1. CuAu-ordered CuAlSe2 in P-4m2: r2SCAN+rVV10 volume per atom 21.3 Å³/atom; vs experimental value: CuAlSe2 (I-42d): volume = 21.54 Å³/atom (diffraction)
2. tetragonal Ag₂MnSnS₄ in I-42m: hybrid DFT (HSE06) total magnetic moment per atom 0.00 μB/atom